Simulation summary

SnPo (F-43m, cubic)
functional: PET-MAD-S 1.6 (machine-learned potential)
enthalpy of formation: 0.12 eV per atom

In2Al3Ga3P6Sb2 (Cm)
functional: DFT (LDA)
remark: doubtful: it includes the strain energy of another functional's geometry
enthalpy of formation: -0.27 eV per atom

As2PS6 (P-31m)
functional: rev-vdW-DF2
enthalpy of formation: -0.14 eV per atom

ordered HfS0.5Se1.5 (P2/m, monoclinic)
functional: rVV10
enthalpy of formation: -1.38 eV per atom

Li4Sc3InTe8 (C2/m, monoclinic)
functional: MS0
remark: doubtful: it includes the strain energy of another functional's geometry
enthalpy of formation: -1.07 eV per atom

ZrSnGe2Si4O16 (Cm)
functional: DFT-r2SCAN
enthalpy of formation: -2.50 eV per atom

Hf3BSe3 (P2_1/m, monoclinic)
functional: BEEF-vdW
remark: doubtful: it includes the strain energy of another functional's geometry
enthalpy of formation: -1.15 eV per atom

ZrTiO4 (P-421m)
functional: DFT-PBEsol
enthalpy of formation: -3.28 eV per atom
measured: ZrTiO4 (orthorhombic alpha-PbO2 type, disordered, Pbcn): formation enthalpy = -2015 kJ/mol (powder, 298 K, oxide-melt solution calorimetry with tabulated oxide enthalpies)

KCaSbI6 (P312, trigonal)
functional: AM05
remark: doubtful: it includes the strain energy of another functional's geometry
enthalpy of formation: -1.21 eV per atom

Ba2AuN (R3m)
functional: DFT-r2SCAN
enthalpy of formation: -0.68 eV per atom

ZrBi (P4/nmm, tetragonal)
functional: DFT-PBEsol
enthalpy of formation: -0.42 eV per atom

Au7In6Sb2 (P-3m1)
functional: DFT-PBEsol
enthalpy of formation: -0.12 eV per atom